HfPt2Se5Te in Cm; HSE; computed energy gap 1.0 eV
Pb2UP2O10 in C2/m, No. 12; HISS (remark: doubtful: it relaxed to a cell whose proportions differ from the given one's by over 8%); volume per atom 17 A^3/atom; vs lab value: Pb2UP2O10 (P-1): volume = 15.35 Å³/atom (diffraction)
HfNbSeTe3 in Pm, No. 6; EV93; DOS near E_F (about ±0.2 eV) 0.519 states/eV per atom
MgCd6S7 in R3m; r²SCAN; electron band mass 0.18 m_0
Ta5Al in C2/m, No. 12; GGA-PBEsol; volume per atom 17 A^3/atom
ordered NaTa0.25Nb0.75N2 in P-4, No. 81; r²SCAN; median of the energy distribution of optical transitions 5.527 eV
Sn3WSe8 in R-3m, No. 166; r²SCAN+rVV10; mass density 6.245 g cm⁻³; mean nearest-neighbour (NN) spacing 2.622 Å; cell length a 7.645 Å; length of lattice vector c 18.46 Å; avg. NN distance at the Sn site (6 neighbors) 2.735 Å
ordered Mg0.25Zn0.75Se0.5Te0.5 in Cmmm, No. 65; LDA; ΔH_f -0.4 eV per atom
V2TiMoS8 in Pmm2; r²SCAN+D3(BJ); volume per atom 18 A^3/atom
selenium in Cmme, No. 67, P = 6 GPa; r²SCAN+D3(BJ); DOS near E_F (about ±0.4 eV) 0.515 states/eV per atom
SrGeF in R-3m, No. 166; HSEsol; computed minimum direct band gap 1.197 eV; m_h* (harmonic average over directions) 0.982 m_0
Ti2CoPd3Ge3 in Amm2, No. 38; optB88-vdW (remark: doubtful: it includes the strain energy of another functional's geometry); ΔH_f -0.4 eV per atom
CrB2 in R-3m, -1.2% biaxial strain in the (10-10) plane; OFR2; DOS near E_F (about ±0.2 eV) 0.388 states/eV per atom; E_strain 5.328 meV per atom; mean in-plane stress σ_∥ (positive = tensile) -9.054 GPa
manganese tellurite in P21/c, No. 14; MACE-MPA-0 (machine-learned potential) (remark: not the ground state; doubtful: it relaxed to a cell whose proportions differ from the given one's by over 8%); volume per atom 19 A^3/atom
Al3Se2S in Immm, No. 71; PET-MAD-S 1.6 (machine-learned potential) (remark: without LO-TO splitting); maximum zone-center phonon frequency (no LO-TO splitting) 277 cm⁻¹
MnZn in P4/mmm, No. 123, magnetic configuration: parallel; WC; computed energy gap 0.0 eV
ordered MgTe0.2Se0.8 in Immm, No. 71, (100) in-plane biaxial strain of +1%; GW (G0W0@r²SCAN); computed minimum direct band gap 1.994 eV
In4NP2As in Pm, -1% biaxial strain in the (100) plane; PET-OMat-S (machine-learned potential); volume per atom 24 A^3/atom
BaCaBiF in P4/nmm; SOGGA; volume per atom 29 A^3/atom
Pt7Pd in Fm-3m, +1.5% biaxial strain in the (001) plane; LDA; DOS near E_F (about ±0.2 eV) 1.930 states/eV per atom
Cu2CdSnS2Se2 in C2, No. 5; rMS-RPBEl (remark: doubtful: it includes the strain energy of another functional's geometry); energy relative to the Fmm2 ordering 1.386 meV per atom
Hf4CO in Cmmm, No. 65; MS-B86bl; DOS near E_F (about ±0.4 eV) 0.450 states/eV per atom
Mn2CoInN in P4/mmm, No. 123; sX-LDA; computed energy gap 0.0 eV
IrCo2 in P-3m1, No. 164; GGA-PBEsol; computed energy gap 0.0 eV